Zn₃MgSe₂STe (space group #6) was studied in r²SCAN, where its electron band mass equals 0.18 m0.
Within r2SCAN+D3(BJ)-ATM, La3BiSe3 (space group C2/m) is found to have an electron band mass of 0.47 m0.
Au3Cu (space group Cmmm) was studied in r2SCAN+D3(BJ)-ATM+SOC, where its volume equals 16 A^3/atom. In the lab, Au3Cu (Pm-3m) shows a volume of 15.76 Å³/atom (diffraction).
Within GGA-PBEsol, Li₂O (lithium oxide) (space group #136) (-3.6% biaxial (110) strain at constant perpendicular cell length) is found to have a static dielectric constant κ of 7. In the lab, unstrained Li2O (Fm-3m) shows a static permittivity of 6 (at 7-15 GHz, before irradiation, microwave cavity perturbation).
InAl3P2As2 (space group Amm2) was studied in r2SCAN+SOC, where its calculated energy gap equals 1.3 eV.
Within r²SCAN, ZnBeSe₂ (space group #31) is found to have a ΔH_f of -0.9 eV atom⁻¹.
Within mTASK, SnCoAg₂ (space group #194) (lattice fixed to that of Mg₂CoSn) is found to have a net spin moment of 0.4 Bohr magnetons per atom.
Within HSE, cubic magnesium peroxide is found to have a volume of 9 A^3/atom.